{"compound": "tetragonal Ag1 Ca1 F1 Te1", "space_group": "P4/nmm", "method": "HSE06", "calculated VBM–CBM gap [eV]": 2.2}
{"compound": "tetragonal KAlH4 (potassium alanate)", "space_group": "I41/a", "method": "HSE06", "calculated VBM–CBM gap [eV]": 5.8}
{"compound": "HgI2", "space_group": "Pnma", "method": "HSE06+D3", "calculated VBM–CBM gap [eV]": 2.3, "experiment": "HgI2 (tetragonal, P42/nmc): band gap 2.13 eV (300 K, direct)"}
{"compound": "orthorhombic SrZnO2 (strontium zinc oxide)", "space_group": "Pnma", "method": "HSE06", "calculated VBM–CBM gap [eV]": 3.9, "experiment": "SrZnO2 (Pnma): band gap 3.95 eV (nanostructure, optical absorption edge)"}
{"compound": "orthorhombic lithium gallium selenide", "method": "DD-RSH-CAM with spin-orbit coupling", "calculated VBM–CBM gap [eV]": 3.8, "experiment": "band gap 3.57 eV"}
{"compound": "rhombohedral TlSbTe2 (thallium antimony telluride)", "space_group": "R-3m", "method": "HSE06+D3", "calculated VBM–CBM gap [eV]": 0.2}
{"compound": "orthorhombic F1 O3 Sr1 V1", "space_group": "Pnma", "system": "start: r²SCAN", "method": "GW (G0W0@r2SCAN)", "calculated VBM–CBM gap [eV]": 5.3}
{"compound": "α-cesium lead iodide", "method": "DD-r2SCANH with spin-orbit coupling", "calculated VBM–CBM gap [eV]": 0.9}